Computed values

According to GGA-PBE, HfZrO4 in Pmmn (-0.8% uniaxial strain along [001]) has a maximum distance from Zr to its first-shell neighbors of 2.080 Å and an avg. transverse strain εT of 0.079 %. According to GGA-PBEsol, A15 Nb3Pt (+2% uniaxial strain along [110]) has a near-Fermi-level density of states (DOS, window half-width ≈ 0.2 eV) of 1.206 states/eV per atom, an E(ε) − E(0) of 4.075 meV atom⁻¹ and a uniaxial normal stress (compression negative) of 4.104 GPa. According to PET-OMAD-S (machine-learned potential), a sheet of InScSTe2 (remark: without LO-TO splitting) has a highest-frequency Γ mode without LO–TO splitting of 276 cm^-1. At the GGA-PBE level, CuAu-type CuInS2 (-1% uniaxial strain along [100]) shows a volume of 21.9 Å^3/atom. Experiment gives unstrained CuInS2 (I-42d) a volume of 21.20 Å³/atom (diffraction). According to DFT-LDA, α-GeSe in Pnma has a volume of 21.3 Å^3/atom. Experiment gives it a volume of 22.91 Å³/atom (diffraction). At the PBE+D3(BJ) level, monoclinic NiSbTe4 in P2/m (+1.6% biaxial strain in the (010) plane) shows a calculated Eg of 0.00 eV. At the r²SCAN level, hexagonal BaAlSn in P-6m2 shows a volume of 32.5 Å^3/atom. According to GGA-PBEsol, MnP-type PtSi has a near-Fermi-level density of states (DOS, window half-width ≈ 0.2 eV) of 0.239 states/eV per atom. According to DFT-LDA, rhombohedral BePbSTe in R3m (remark: doubtful) has a near-Fermi-level density of states (DOS, window half-width ≈ 0.2 eV) of 0.261 states/eV per atom. At the PET-OMAD-S (machine-learned potential) level, tetragonal HfSiGe2 in P-4m2 shows an elastic stiffness c11 of 77.89 GPa, an elastic stiffness c12 of 38.30 GPa, an elastic stiffness c13 of 75.46 GPa, an elastic stiffness c33 of 131.2 GPa and an elastic stiffness c44 of -22.78 GPa. According to PBE+D3(BJ), rhombohedral ordered Cd0.5Zn0.5Se0.5Te0.5 in R3m has a volume of 28.6 Å^3/atom. According to AM05, orthorhombic ordered W0.5Mo0.5 in Cmmm (+1.6% uniaxial strain along [001]) has a near-Fermi-level density of states (DOS, window half-width ≈ 0.2 eV) of 0.540 states/eV per atom, an average vF of 7.866 10⁵ m/s and a uniaxial normal stress (compression negative) of 5.502 GPa. At the PBE0@PBE level, monoclinic ordered Ga0.5Al0.5Sb in Cm (-1.6% uniaxial strain along [001]) shows a calculated Eg of 1.45 eV. According to DFT-LDA, AuCd3 in Pm-3m (+0.8% biaxial strain in the (001) plane) has a near-Fermi-level density of states (DOS, window half-width ≈ 0.2 eV) of 0.297 states/eV per atom. According to GGA-PBEsol, orthorhombic PbRuO3Se in Amm2 has a near-Fermi-level density of states (DOS, window half-width ≈ 0.2 eV) of 0.648 states/eV per atom, a spin polarisation near the Fermi level of 13.33 % and a maximum local spin moment of 0.732 Bohr magnetons. According to GGA-PBE, tetragonal Ir2Pd in I4/mmm (-4.5% uniaxial strain along [001]) (remark: without LO-TO splitting) has a highest-frequency Γ mode without LO–TO splitting of 205 cm^-1. At the PET-OMat-S (machine-learned potential) level, Mg5S2Se2Te in I-4m2 shows a volume of 26.7 Å^3/atom. According to r²SCAN, monoclinic ordered Sn1.5Si0.5C in Cm has a volumetric mass density of 5.805 g/cm³, an average nearest-neighbor distance of 2.057 Å, a lattice parameter a of 13.08 Å, a unit-cell edge length b of 2.748 Å, a length of lattice vector c of 7.568 Å and a lattice parameter β (conventional cell) of 120.8 °. At the MACE-MPA-0 (machine-learned potential) level, SnGe in Imm2 (-2% uniaxial strain along [010]) shows an E(ε) − E(0) of 1.777 meV atom⁻¹ and a uniaxial normal stress (compression negative) of -1.000 GPa. At the HSE06@PBE level, YAlO3 in R32 (-3% uniaxial strain along [0001]) shows a calculated minimum direct band gap of 5.837 eV. At the rVV10 level, 2H-WTe2 (+1.5% uniaxial strain along [1-100], other dimensions held) shows an E(ε) − E(0) of 2.200 meV atom⁻¹ and a uniaxial normal stress (compression negative) of 1.743 GPa. At the GGA-PBEsol level, Ag3Mo in Fm-3m (remark: not the ground state) shows a near-Fermi-level density of states (DOS, window half-width ≈ 0.2 eV) of 1.142 states/eV per atom, an average vF of 1.728 10⁵ m/s, a spin polarisation near the Fermi level of 52.87 % and a maximum local spin moment of 0.510 Bohr magnetons. According to r²SCAN, HfTi2W3N6 in P3m1 (-1% biaxial strain in the (0001) plane) has a lattice parameter a of 2.861 Å, a length of lattice vector c of 17.06 Å, a volumetric mass density of 12.49 g/cm³, an average nearest-neighbor distance of 2.165 Å, a min. W–1NN distance of 2.180 Å and a maximum distance from W to its first-shell neighbors of 2.204 Å. At the PBE+D3(BJ) level, trigonal ordered In0.75Ga0.25Se in P3m1 (-0.5% uniaxial strain along [0001]) (remark: doubtful: the gap is so narrow that the bands may be inverted) shows an electron effective mass of 0.07 m_0. At the PBE+D3(BJ) level, monoclinic AuAlCl4 in C2/m (at 4 GPa) shows a maximum distance from Al to its first-shell neighbors of 2.341 Å and a volume change of -13.93 %. According to PET-OMAD-S (machine-learned potential), orthorhombic Cd3PBi in Pmm2 has a volume of 27.1 Å^3/atom. According to GGA-PBEsol, orthorhombic ordered AlAs0.75Sb0.25 in Pmm2 has a polycrystalline transverse sound velocity of 3.062 km/s and an elastic Debye temperature θD of 349.8 K. According to GGA-PBE, tetragonal KMgScN2 in P-4m2 (at 3 GPa) has a calculated Eg of 1.70 eV. According to r²SCAN, tetragonal CeO2 in I41/amd (remark: without LO-TO splitting) has a highest-frequency Γ mode without LO–TO splitting of 476 cm^-1. Measurements on CeO2 (cubic fluorite, Fm-3m) find a highest zone-centre phonon of 464 cm⁻¹ (ceramic, 300 K, Raman scattering). At the GGA-PBE level, rock-salt LiCl in Fm-3m (remark: doubtful) shows a directionally averaged hole effective mass (harmonic mean) of 1.161 m_0. According to GGA-PBEsol, tetragonal MnFeCoNi5 in P4/mmm (on the lattice of MnFePtNi5) has an average nearest-neighbor distance of 2.512 Å and a mean Co-site bond distance (CN = 12) of 2.537 Å. At the GGA-PBEsol level, tetragonal Fe2Co3Ga in P4/mmm (-3% biaxial strain in the (100) plane) shows a length of lattice vector c of 8.126 Å, a volumetric mass density of 9.073 g/cm³, an average nearest-neighbor distance of 2.413 Å, a min. Ga–1NN distance of 2.453 Å, a maximum distance from Ga to its first-shell neighbors of 2.453 Å and an out-of-plane strain normal to (100) of 4.175 %.